DFT results

HfTiSe2Te2 in P3m1, trigonal by LAK (remark: doubtful) -> average DOS within approximately ±0.4 eV of the Fermi level 0.219 states/eV per atom
intermetallic CuAl2 in I4/mmm, tetragonal, Ag(Cu), 1 out of 9 by PBE+D3(BJ) -> a 2.753 Å, cell parameter along the c axis 11.30 Å, average nearest-neighbor distance at the 12-coordinate dopant site 2.713 Å, relative variation of the volume per atom 1.821 %
wurtzite BeTe, Bi(Te), 25% Bi substitution by r2SCAN meta-GGA -> theoretical largest eigenvalue gap in the neighborhood of the Fermi level 0.400 eV, theoretical electronic gap between occupied and empty levels 0.000 eV; vs observed: undoped BeTe (zincblende, F-43m): band gap = 2.7 eV
tungsten molybdenum silicide WMoSi4 in Imma, orthorhombic by r2SCAN+SOC (remark: doubtful: it includes the strain energy of another functional's geometry) -> formation enthalpy -0.38 eV per atom